formula	space group	case	method	remark	result	experimental value
MgZnO2	I-42d	+1.5% biaxial strain in the (001) plane	GW (G₀W₀@PBE)	-	calculated band-gap energy 3.7 eV	MgZnO2 (alloy, P63mc): band gap = 4.5 eV (film)
Eu3SnZnTe5	R3m	-	HISS	-	total magnetic moment per atom 2.1 μB/atom	-
CaN6	Fddd	-1.2% biaxial strain in the (100) plane	LMBJ	-	average electron effective mass 1.09 m_e	-
CoIr	P3m1	-	DFT (LDA)	-	total magnetic moment per atom 0.8 μB/atom	-
CdSn5Te6	C2/m	+3% biaxial strain in the (001) plane	DFT (r2SCAN)	-	maximum first-shell bond length around tin 3.259 Å; out-of-plane strain ε⊥ for the (001) orientation -3.134 %	-
BeCu2GeS4	I-4	-	DFT (r2SCAN)	-	strong-absorption onset (α = 10 μm⁻¹) 1.998 eV; 589 nm reflectivity 33.62 %; refractive index at a wavelength of 589 nm 3.549; extinction coefficient at 589 nm 0.833; refractive index at a wavelength of 193 nm 2.324; extinction coefficient at 193 nm 1.245	-
Tl2BiO5	C2/c	-2.25% uniaxial strain along [100]	hybrid DFT (HSE06)	-	density of electronic states g(E) within roughly 0.4 eV on either side of the Fermi level 0.145 states/eV per atom	-
ZrHf4Co	P4/mmm	-	hybrid DFT (HSE06)	-	calculated band-gap energy 0.0 eV	-
Ge2STe	Pmc2_1	-	DFT (r2SCAN)	doubtful: it relaxed to a cell whose proportions differ from the given one's by over 8%	mean atomic volume 32 Å³ per atom	-
B20 manganese monosilicide	P2_13	+1.5% uniaxial strain along [001]	DFT (PBEsol)	-	D_calc 6.069 g/cc; average nearest-neighbor distance ⟨dNN⟩ 2.272 Å; shortest bond length from Mn to its first coordination sphere 2.272 Å; maximum first-shell bond length around manganese 2.779 Å; average strain perpendicular to the loading direction -0.334 %	unstrained MnSi (cubic, P213): density = 5.9 g/cm³
Cu2CdGeTe4	C2	-	DFT (r2SCAN)	-	D_calc 5.937 g/cc; average nearest-neighbor distance ⟨dNN⟩ 2.608 Å	Cu2CdGeTe4 (stannite, I-42m): density = 6.12 g/cm³ (300 K, X-ray)
AgZnNbO4	I-4	+1.5% biaxial strain in the (001) plane	SG4	-	average electron effective mass 0.61 m_e	-
Ga5Al3N5As3	Pm	-	PET-OMat-S (machine-learned potential)	-	compression modulus 81 GPa	-
Hf3InO	Cmcm	+1.5% biaxial strain in the (001) plane	MACE-MPA-0 (machine-learned potential)	-	energy relative to the unstrained structure 5.040 meV per atom; direction-averaged in-plane stress σip (positive for tension) 3.036 GPa	-
CCl3F3Si	C2/m	-	DD-r2SCANH	-	calculated Eg^dir 10.58 eV	-
La2NiCu	P4/mmm	-	SevenNet-0 (machine-learned potential)	-	formation enthalpy -0.2 eV/atom	-
ReFe	Pmma	on the lattice of MnFe	HSE12	-	calculated band-gap energy 0.0 eV	-
Pb5Se4Te	R3m	-	SevenNet-0 (machine-learned potential)	-	minimum optical phonon frequency ω_min at the Γ point (imaginary modes negative) 12.05 cm⁻¹	-
Au2ZnO4	I4_1/a	-	DFT (r2SCAN)	doubtful	formation enthalpy -0.6 eV/atom	-
antiperovskite Ca3SnO	Pm-3m	-	GW (G₀W₀@r2SCAN)	-	calculated band-gap energy 0.8 eV	-
Hg2Ge2PAs3	C2	+1% biaxial strain in the (001) plane	PET-OMat-S (machine-learned potential)	-	mean atomic volume 26 Å³ per atom	-
SrPbSn2O6	P4_2/mcm	-	LMBJ	-	harmonic average of the effective mass of holes over crystal directions 1.242 m_e	-
CoGaAl2	Cmcm	-	optB88-vdW	-	density of electronic states g(E) within roughly 0.2 eV on either side of the Fermi level 0.384 states/eV per atom	-
InGaAlP3	I4mm	-	DFT (r2SCAN)	-	D_calc 4.369 g/cc; average nearest-neighbor distance ⟨dNN⟩ 2.433 Å; a 3.525 Å; lattice parameter c 18.63 Å; avg. NN distance at the P site (5 neighbors) 2.554 Å	-